tetragonal BaAgIn₆ (P4/mmm) / PET-OMat-S (machine-learned potential) / shear modulus (VRH average): 14.60 GPa / aggregate Young's modulus Y (VRH): 38.54 GPa / elastic tensor component C11: 51.41 GPa / elastic tensor component C12: 21.40 GPa / elastic tensor component C13: 30.65 GPa / elastic tensor component C33: 55.13 GPa
As3PO4F4 (P1) / HSE06+D3(BJ) / shear modulus (VRH average): 5.37 GPa / aggregate Young's modulus Y (VRH): 14.18 GPa / frequency of the highest optical mode at Γ in the computed cell: 912.7 cm^-1 / formation energy referenced to the Cc phases of AsOF and POF: -2.333 meV/atom / Poisson's ratio from the Hill-averaged bulk and shear moduli: 0.319
rhombohedral Cd₃HgS₃Se (R3m) / PET-OMat-S (machine-learned potential) / shear modulus (VRH average): 16.42 GPa / aggregate Young's modulus Y (VRH): 44.37 GPa / elastic tensor component C11: 76.64 GPa / elastic tensor component C12: 38.41 GPa / elastic tensor component C13: 33.68 GPa / elastic tensor component C33: 82.54 GPa
monoclinic Cs₂Na₃AgF₆ (C2) / SevenNet-l3i5 (machine-learned potential) / shear modulus (VRH average): 13.65 GPa / aggregate Young's modulus Y (VRH): 35.75 GPa / Poisson's ratio from the Hill-averaged bulk and shear moduli: 0.310 / longitudinal sound velocity vl (polycrystalline): 3.478 km s⁻¹ / S-wave velocity of the polycrystalline material: 1.826 km s⁻¹ / θD from the mean sound velocity: 228.6 K
ZnTl2SnP4 (I-42m) / DFT-PBEsol / shear modulus (VRH average): 32.23 GPa / aggregate Young's modulus Y (VRH): 82.64 GPa / elastic tensor component C11: 90.28 GPa / elastic tensor component C12: 49.53 GPa / elastic tensor component C13: 49.21 GPa / elastic tensor component C33: 91.60 GPa
triclinic BaAg₂GeSSe₃ (P1) / PET-OMat-S (machine-learned potential) / shear modulus (VRH average): 13.73 GPa / aggregate Young's modulus Y (VRH): 35.88 GPa / Poisson's ratio from the Hill-averaged bulk and shear moduli: 0.307 / longitudinal sound velocity vl (polycrystalline): 3.050 km s⁻¹ / S-wave velocity of the polycrystalline material: 1.609 km s⁻¹ / θD from the mean sound velocity: 178.1 K
tetragonal Cd₄ZnSeTe₄ (I4̄m2) / Stillinger-Weber (force field) / shear modulus (VRH average): 21.50 GPa / aggregate Young's modulus Y (VRH): 55.91 GPa / elastic tensor component C11: 79.61 GPa / elastic tensor component C12: 26.53 GPa / elastic tensor component C13: 34.64 GPa / elastic tensor component C33: 68.68 GPa
Ru2CoAl3 (P4/mmm) / PET-OMat-S (machine-learned potential) / shear modulus (VRH average): 99.41 GPa / aggregate Young's modulus Y (VRH): 252.9 GPa / elastic tensor component C11: 276.2 GPa / elastic tensor component C12: 130.2 GPa / elastic tensor component C13: 138.8 GPa / elastic tensor component C33: 298.9 GPa
LaTaNbIr2 (I-4m2) / PET-OMAD-S (machine-learned potential) / shear modulus (VRH average): 46.24 GPa / aggregate Young's modulus Y (VRH): 126.3 GPa / elastic tensor component C11: 241.9 GPa / elastic tensor component C12: 148.1 GPa / elastic tensor component C13: 108.8 GPa / elastic tensor component C33: 212.1 GPa
tetragonal Ba₂HFBr₂ (P4̄m2) / PET-MAD-S 1.6+D3(BJ) (machine-learned potential) / shear modulus (VRH average): 19.89 GPa / aggregate Young's modulus Y (VRH): 50.74 GPa / elastic tensor component C11: 68.11 GPa / elastic tensor component C12: 20.72 GPa / elastic tensor component C13: 28.30 GPa / elastic tensor component C33: 49.61 GPa
tetragonal Pd₂CuZn₅ (I4/mmm) / MACE-MPA-0 (machine-learned potential) / shear modulus (VRH average): 39.70 GPa / aggregate Young's modulus Y (VRH): 106.7 GPa / elastic tensor component C11: 180.6 GPa / elastic tensor component C12: 62.15 GPa / elastic tensor component C13: 103.6 GPa / elastic tensor component C33: 127.6 GPa
monoclinic hafnium(IV) oxide / DFT (r2SCAN) / shear modulus (VRH average): 107.2 GPa / aggregate Young's modulus Y (VRH): 275.4 GPa / Poisson's ratio from the Hill-averaged bulk and shear moduli: 0.284 / longitudinal sound velocity vl (polycrystalline): 5.893 km s⁻¹ / S-wave velocity of the polycrystalline material: 3.236 km s⁻¹ [lab value: shear modulus 109.2 GPa (powder, sonic resonance at room temperature), Young's modulus 283.6 GPa (powder, sonic resonance at room temperature); HfO2 (phase not stated): Poisson's ratio 0.2]
GaBrI2 (Cm) / BEEF-vdW / shear modulus (VRH average): 2.80 GPa / aggregate Young's modulus Y (VRH): 7.40 GPa / Poisson's ratio from the Hill-averaged bulk and shear moduli: 0.319
triclinic CdHgZn₂Se₃Te (P1) / PET-MAD-S 1.6 (machine-learned potential) / shear modulus (VRH average): 20.02 GPa / aggregate Young's modulus Y (VRH): 52.99 GPa / frequency of the highest optical mode at Γ in the computed cell: 209.1 cm^-1 / formation energy referenced to the C2 phases of Cd₂Zn₂Se₃Te and Hg₂Zn₂Se₃Te: -0.472 meV/atom / Poisson's ratio from the Hill-averaged bulk and shear moduli: 0.324 / longitudinal sound velocity vl (polycrystalline): 3.528 km s⁻¹
monoclinic Cu₂CdGeS₃Se (Cm) / SevenNet-0 (machine-learned potential) / shear modulus (VRH average): 19.42 GPa / aggregate Young's modulus Y (VRH): 52.88 GPa / Poisson's ratio from the Hill-averaged bulk and shear moduli: 0.361 / longitudinal sound velocity vl (polycrystalline): 4.322 km s⁻¹ / S-wave velocity of the polycrystalline material: 2.014 km s⁻¹ / θD from the mean sound velocity: 244.2 K
Au2GeO3 (Cc) / MACE-MPA-0+D3(BJ) (machine-learned potential) / shear modulus (VRH average): 14.20 GPa / aggregate Young's modulus Y (VRH): 39.39 GPa / Poisson's ratio from the Hill-averaged bulk and shear moduli: 0.387 / longitudinal sound velocity vl (polycrystalline): 2.881 km s⁻¹ / S-wave velocity of the polycrystalline material: 1.239 km s⁻¹ / θD from the mean sound velocity: 167.6 K
orthorhombic Na₃TaS₂Se₂ (Fmm2) / PET-OMAD-S (machine-learned potential) / shear modulus (VRH average): 8.65 GPa / aggregate Young's modulus Y (VRH): 23.20 GPa / Poisson's ratio from the Hill-averaged bulk and shear moduli: 0.341 / longitudinal sound velocity vl (polycrystalline): 2.961 km s⁻¹ / S-wave velocity of the polycrystalline material: 1.454 km s⁻¹ / θD from the mean sound velocity: 168.7 K
rock-salt zinc monoxide (Fm3̄m) / DFT (LDA) / shear modulus (VRH average): 76.00 GPa / aggregate Young's modulus Y (VRH): 203.3 GPa / elastic tensor component C11: 288.8 GPa / elastic tensor component C12: 169.2 GPa / elastic tensor component C44: 89.19 GPa [lab value: ZnO (P63mc): shear modulus 45.6 GPa (ceramic, pore-free); ZnO (wurtzite, P63mc): Young's modulus 124 GPa (Voigt average from measured single-crystal stiffnesses)]
orthorhombic TiHfB₂ (Amm2) / SevenNet-l3i5 (machine-learned potential) / shear modulus (VRH average): 114.7 GPa / aggregate Young's modulus Y (VRH): 288.1 GPa / Poisson's ratio from the Hill-averaged bulk and shear moduli: 0.257 / longitudinal sound velocity vl (polycrystalline): 6.348 km s⁻¹ / S-wave velocity of the polycrystalline material: 3.633 km s⁻¹ / θD from the mean sound velocity: 527.1 K
Cd6S3Se2Te (P31m) / Stillinger-Weber (force field) / shear modulus (VRH average): 33.02 GPa / aggregate Young's modulus Y (VRH): 82.57 GPa / elastic tensor component C11: 101.0 GPa / elastic tensor component C12: 34.42 GPa / elastic tensor component C13: 29.98 GPa / elastic tensor component C33: 105.4 GPa
rhombohedral NaZnCl₃ (R3̄) / DFT-PBEsol / shear modulus (VRH average): 11.84 GPa / aggregate Young's modulus Y (VRH): 31.71 GPa / elastic tensor component C11: 56.40 GPa / elastic tensor component C12: 28.83 GPa / elastic tensor component C13: 21.09 GPa
La4Ru4SiGe3 (I4mm) / PET-OMAD-S (machine-learned potential) / shear modulus (VRH average): 30.42 GPa / aggregate Young's modulus Y (VRH): 81.04 GPa / frequency of the highest optical mode at Γ in the computed cell: 333.0 cm^-1 / formation energy referenced to the P4/nmm phases of LaRuGe and LaRuSi: -0.715 meV/atom / Poisson's ratio from the Hill-averaged bulk and shear moduli: 0.332 / longitudinal sound velocity vl (polycrystalline): 3.935 km s⁻¹
rhombohedral Zn₃Mg₂STe₄ (R3m) / SevenNet-l3i5 (machine-learned potential) / shear modulus (VRH average): 15.78 GPa / aggregate Young's modulus Y (VRH): 41.97 GPa / elastic tensor component C11: 64.39 GPa / elastic tensor component C12: 33.04 GPa / elastic tensor component C13: 25.05 GPa / elastic tensor component C33: 74.91 GPa
tetragonal Fe₄ZrSi₃ (P4/mmm) / HISS / shear modulus (VRH average): 171.8 GPa / aggregate Young's modulus Y (VRH): 425.9 GPa / elastic tensor component C11: 498.0 GPa / elastic tensor component C12: 170.7 GPa / elastic tensor component C13: 145.9 GPa / elastic tensor component C33: 531.3 GPa
monoclinic BaGeS₂ (Pm) / PET-OMAD-S (machine-learned potential) / shear modulus (VRH average): 19.26 GPa / aggregate Young's modulus Y (VRH): 50.15 GPa / Poisson's ratio from the Hill-averaged bulk and shear moduli: 0.302 / longitudinal sound velocity vl (polycrystalline): 3.890 km s⁻¹ / S-wave velocity of the polycrystalline material: 2.073 km s⁻¹ / θD from the mean sound velocity: 234.6 K
tetragonal Sr₂PdAuN (P4/mmm) / PET-MAD-S 1.6 (machine-learned potential) / shear modulus (VRH average): 35.77 GPa / aggregate Young's modulus Y (VRH): 90.79 GPa / elastic tensor component C11: 110.6 GPa / elastic tensor component C12: 23.94 GPa / elastic tensor component C13: 35.59 GPa / elastic tensor component C33: 206.9 GPa
trigonal GaAl₂BAs₄ (P3m1) / DFT-PBEsol / shear modulus (VRH average): 43.80 GPa / aggregate Young's modulus Y (VRH): 110.9 GPa / elastic tensor component C11: 135.8 GPa / elastic tensor component C12: 50.52 GPa / elastic tensor component C13: 37.62 GPa / elastic tensor component C33: 190.4 GPa
monoclinic Sn₄PbGeSi₂ (Cm) / MACE-MPA-0 (machine-learned potential) / shear modulus (VRH average): 15.26 GPa / aggregate Young's modulus Y (VRH): 41.04 GPa / frequency of the highest optical mode at Γ in the computed cell: 308.3 cm^-1 / formation energy referenced to the C2/m phases of Sn₂GeSi and Sn₂PbSi: 2.301 meV/atom / Poisson's ratio from the Hill-averaged bulk and shear moduli: 0.344 / longitudinal sound velocity vl (polycrystalline): 3.381 km s⁻¹
tetragonal Zn₄OTeS₂ (P4̄2m) / SevenNet-0 (machine-learned potential) / shear modulus (VRH average): 20.36 GPa / aggregate Young's modulus Y (VRH): 55.20 GPa / frequency of the highest optical mode at Γ in the computed cell: 274.0 cm^-1 / formation energy referenced to the P4̄3m phases of Zn₄OS₃ and Zn₄OTe₃: 50.02 meV/atom / Poisson's ratio from the Hill-averaged bulk and shear moduli: 0.356 / longitudinal sound velocity vl (polycrystalline): 4.339 km s⁻¹
orthorhombic CoBiS (Pmn2₁) / PET-OMat-S (machine-learned potential) / shear modulus (VRH average): 56.21 GPa / aggregate Young's modulus Y (VRH): 142.6 GPa / Poisson's ratio from the Hill-averaged bulk and shear moduli: 0.269 / longitudinal sound velocity vl (polycrystalline): 4.435 km s⁻¹ / S-wave velocity of the polycrystalline material: 2.494 km s⁻¹ / θD from the mean sound velocity: 313.1 K
orthorhombic HgP₂ (Pna2₁) / PET-OMat-S (machine-learned potential) / shear modulus (VRH average): 27.05 GPa / aggregate Young's modulus Y (VRH): 69.50 GPa / Poisson's ratio from the Hill-averaged bulk and shear moduli: 0.284 / longitudinal sound velocity vl (polycrystalline): 3.841 km s⁻¹ / S-wave velocity of the polycrystalline material: 2.108 km s⁻¹ / θD from the mean sound velocity: 243.0 K
orthorhombic BaPb₃Se₄ (Cmmm) / PET-MAD-S 1.6 (machine-learned potential) / shear modulus (VRH average): 24.38 GPa / aggregate Young's modulus Y (VRH): 62.25 GPa / Poisson's ratio from the Hill-averaged bulk and shear moduli: 0.277 / longitudinal sound velocity vl (polycrystalline): 3.326 km s⁻¹ / S-wave velocity of the polycrystalline material: 1.849 km s⁻¹ / θD from the mean sound velocity: 194.6 K